Simulation summary

BAs containing 10^19 Be atoms/cm³, grown at 900 °C and anion richness 0.7 (0 = anion-poor, 1 = anion-rich)
functional: our DFT code (r2SCAN)
remark: in holes, at the solubility limit
log10 of the doping limit in cm⁻³: 19.52

Ni$_{6}$SnTe$_{2}$ in I4mm
functional: r²SCAN
theoretical density: 8.86 g/cm³
decomposition energy (negative if stable): 38 meV/atom
energy of cohesion: 4.11 eV/atom
DOS at E$_{F}$: 0.56 per eV per atom

TaAs in P-6m2, (10-11) surface
functional: r2SCAN+rVV10
surface energy σ: 2.30 J/m²

YMgH5 in P4/mmm
functional: r²SCAN
theoretical density: 3.23 g/cm³
decomposition energy (negative if stable): 61 meV/atom
energy of cohesion: 2.96 eV/atom

Cs$_{4}$AuH$_{3}$ in Im$\bar{3}$m
functional: r2SCAN+rVV10
magnetic moment: 0.00 μB per atom

strontium hydride fluoride in P4/nmm
functional: r²SCAN
formation energy from the elements: -2.44 eV/atom

NaSrTbCl$_{6}$ in P3, element: Na, temperature: 600, vacancies: 2
functional: PET-OMat corrected by r2SCAN, by classical dynamics
remark: an upper limit
log₁₀ D$_{tr}$ of Na (or upper bound) at 600 K for a vacancy fraction of 2% on its sublattice (classical MD, DFT-corrected potential): -5.23 cm²/s
log σ$_{ion}$ (or upper bound) for Na from DFT-corrected MLIP MD at T = 600 K and 2% Na-site vacancy concentration: -0.42 S/cm

LaBi$_{2}$O$_{4}$Cl in P4/mmm
functional: r2SCAN+D4
formation energy from the elements: -2.23 eV/atom

GaAs:Ge ([Ge] = 1.5×10¹⁴ cm⁻³, ε = +0.6%)
functional: VASP (r2SCAN)
dopant ionisation energy: 24.7 meV
rms radius r$_{rms}$: 3.82 nm
temperature of free-carrier freeze-out: 44.0 K

LiZr$_{2}$Te$_{3}$ in P6$_{3}$/mmc
functional: r2SCAN+rVV10
formation energy from the elements: -1.10 eV/atom

PbMgGe2Cl14 in P-31c, (0001) surface
functional: r2SCAN+rVV10
IE (semilocal DFT): 8.35 eV
EA (semi-local DFT): 6.28 eV

(0001)-oriented Ba$_{2}$Sc$_{2}$Cu$_{13}$ surface in P3m1
functional: r²SCAN
surface energy σ: 0.16 J/m²

Mg$_{2}$OsH$_{6}$ in Fm$\bar{3}$m
functional: r²SCAN
theoretical density: 5.55 g/cm³
decomposition energy (negative if stable): -122 meV/atom
energy of cohesion: 3.24 eV/atom

AcPaO$_{4}$ in R$\bar{3}$m
functional: r²SCAN
mean surface energy of the equilibrium morphology: 0.78 J/m²
largest {hkl} Wulff area fraction: 94 %
Wulff shape flatness: 1
elongation ratio of the Wulff shape: 1.79
formation energy at a particle size of 5 nm: -3.831 eV/atom

Ge, doped with 10^20 cm⁻³ Ga, grown at 800 °C
functional: our DFT code (r2SCAN)
common logarithm of the number of holes per cubic centimeter: 20.00
acceptor level E$_{A}$: 0.00847 eV
supersaturation (μ − μ$_{sat}$): -0.641 eV

PdAl$_{3}$ in Cmcm
functional: r²SCAN
mean atomic volume: 16.8 Å^3/atom

Sb in the Si(001) surface at a strain of +0.5% and Br chemical potential Δμ = −0.5 eV
functional: VASP (PBE)
excess surface free energy per unit area: 0.797 J/m²
clearing chemical potential: -0.947 eV
mean surface stress: -0.0253 N/m
distance to the nearest phase boundary: 0.41 eV

Al$_{3}$WN$_{5}$ in P1
functional: r²SCAN
magnetic moment: 0.00 μB per atom

TiN/HfO$_{2}$(1.8 nm)/SiO$_{2}$(0.5 nm) MOS structure whose oxygen and contact planes respectively contain 3 N and 4 Re
functional: VASP (PBE)
gate-source threshold voltage: 0.219 V
base-10 logarithm of the gate leakage current density: -2.33 A/cm²
channel charge per unit area: 8.93 10¹²/cm²
EWF: 4.41 eV

LiTlSO$_{4}$ in P6$_{3}$
functional: DD-r2SCANH with spin-orbit coupling
theoretical electronic band gap: 7.33 eV

uranium oxide telluride in P4/nmm, face: (0 0 1)
functional: PET-OMat, on slabs that it relaxed and DFT didn't
average surface energy of the equilibrium crystal shape from slabs relaxed only with a machine-learning potential: 0.12 J/m²
fraction of the equilibrium crystal shape covered by its dominant {hkl} family, from slabs relaxed only with a machine-learning potential: 89 %
Wulff shape flatness (slabs relaxed with an MLIP only): 15.21
elongation ratio of the Wulff construction (ML-potential-relaxed slabs, no DFT relaxation): 1
Wulff shape sphericity from slabs relaxed only with a machine-learned potential: 0.35
{001} area fraction of the Wulff shape (slabs relaxed by MLIP only): 89 %

CsSrPd$_{3}$Sb$_{3}$ in C2/m
functional: r2SCAN+rVV10
formation energy from the elements: -0.70 eV/atom

NbMoO2(PO4)2 in P4
functional: r²SCAN
formation energy from the elements: -2.46 eV/atom

(110)-oriented fluorite-type lanthanum dihydride surface in Fm$\bar{3}$m
functional: GGA-PBE
WF: 1.83 eV

Y$_{2}$BrF$_{5}$ in P2$_{1}$/c, start: r²SCAN
functional: G0W0 from r2SCAN
minimum direct G0W0 band gap (r2SCAN starting point): 7.79 eV
minimum direct gap minus fundamental gap from G0W0 on top of r2SCAN: 0.00 eV

barium aluminum oxide in P6$_{3}$22
functional: r2SCAN+rVV10
mean atomic volume: 14.7 Å^3/atom
observed: volume 14.82 Å³/atom (diffraction)

(101)-oriented LaBi$_{2}$ surface in I4/mmm
functional: r2SCAN+rVV10
surface energy σ: 0.52 J/m²

CdI2-type iron dibromide
functional: r2SCAN+rVV10
theoretical density: 4.79 g/cm³
decomposition energy (negative if stable): -63 meV/atom
energy of cohesion: 3.33 eV/atom
observed: density 4.636 g/cm³ (298 K), cohesive energy 3.09 eV per atom (heats of formation)

LaNiAl2 in Cmcm, (010) surface
functional: PET-MAD
E$_{TS}$ for NH$_{3}$ dissociation (relaxed and evaluated with an ML potential): -0.24 eV
E$_{ads}$(NH$_{3}$, molecular) (MLIP energies and geometries): -0.77 eV
machine-learned force field (MLFF) energy of side-by-side NH$_{3}$ dissociation products at MLFF-optimized geometries: -1.95 eV

Zn$_{3}$S$_{2}$F$_{2}$ in I$\bar{4}$m2
functional: HSE
theoretical electronic band gap: 3.80 eV

(111)-oriented SmMgNi$_{4}$ surface in F$\bar{4}$3m
functional: RPBE
DFT (RPBE) adsorption energy for C*: 1.63 eV
DFT (RPBE) adsorption energy for O*: -1.31 eV
RPBE adsorption energy difference E$_{ads}$(C) − E$_{ads}$(O): 2.95 eV

Tl$_{2}$CdCl$_{4}$ in P2$_{1}$/m
functional: HSE
theoretical smallest direct band-gap energy E$_{g}$,dir: 4.49 eV